Compound & Symmetry & Case & Theory & Remark & Highest Γ-point phonon frequency [1/cm] & measured \\
\hline
HgLi₂SiS₃Se & Cm, no. 8 & - & MACE-MPA-0 (machine-learned potential) & without LO-TO splitting & 485 & - \\
HgBr2 & Cmc21 & at 4.5 GPa & r2SCAN+D3(BJ) & doubtful; without LO-TO splitting & 174 & - \\
AlZr₂B & R3̄m, no. 166 & - & MACE-MPA-0 (machine-learned potential) & without LO-TO splitting & 433 & - \\
YLuCd2P2O2 & P2/m & - & MACE-MPA-0+D3(BJ) (machine-learned potential) & without LO-TO splitting & 476 & - \\
AgRbSiBr₆ & P312, no. 149 & - & LDA & without LO-TO splitting & 348 & - \\
Cu₄Co₄Ru & I4/mmm, no. 139 & - & SevenNet-l3i5 (machine-learned potential) & without LO-TO splitting & 321 & - \\
ordered ZnSn₀.₅Si₀.₅Sb₂ & I4̄, no. 82 & - & PET-OMAD-S (machine-learned potential) & without LO-TO splitting & 320 & - \\
Ba2PtIrSb2 & P-6m2 & - & MACE-MPA-0 (machine-learned potential) & without LO-TO splitting & 158 & - \\
Co₂Pt₃ & Cmmm, no. 65 & - & r2SCAN & without LO-TO splitting & 295 & - \\
Co₄IrRu & C2/m, no. 12 & - & SevenNet-l3i5 (machine-learned potential) & without LO-TO splitting & 412 & - \\
Pb3SnSe3Te & Amm2 & - & PET-MAD-S 1.6 (machine-learned potential) & without LO-TO splitting & 134 & - \\
Sn₂AuPd₉ & P4/mmm, no. 123 & - & HSE06 & without LO-TO splitting & 202 & - \\
Bi₄InSe₇ & P3̄m1, no. 164 & - & GFN1-xTB (tight binding) & without LO-TO splitting & 222 & - \\
Pt₃Cu₃Co₂ & Pm, no. 6 & - & EAM (force field) & without LO-TO splitting & 261 & - \\
NbRb₃O₄ & I4̄2m, no. 121 & - & SevenNet-l3i5+D3(BJ) (machine-learned potential) & without LO-TO splitting & 790 & - \\
AlPtNiRu & F4̄3m, no. 216 & - & SOGGA & without LO-TO splitting & 282 & - \\
KSrSb & P63/mmc & - & LDA & without LO-TO splitting & 147 & - \\
Mo₅NbTi & Fmm2, no. 42 & - & MACE-MPA-0 (machine-learned potential) & without LO-TO splitting & 232 & - \\
IrSnS4 & P2/m & - & rVV10 & without LO-TO splitting & 336 & - \\
ordered Ga₀.₆Al₀.₄P₀.₈As₀.₂ & R3m, no. 160 & - & SevenNet-0 (machine-learned potential) & without LO-TO splitting & 396 & - \\
ordered InO₃Br₀.₅Cl₀.₅ & R3m, no. 160 & - & MACE-MPA-0 (machine-learned potential) & without LO-TO splitting & 883 & - \\
AlY₄S₃ & I4/mmm, no. 139 & - & HSEsol & without LO-TO splitting & 344 & - \\
Cu₃Pt₂Ir₂ & C2/m, no. 12 & - & PBEsol & without LO-TO splitting & 241 & - \\
hexagonal InN & - & - & PET-OMat-S (machine-learned potential) & without LO-TO splitting & 536 & InN (F-43m): highest zone-centre phonon = 457 cm⁻¹ (film, Raman scattering) \\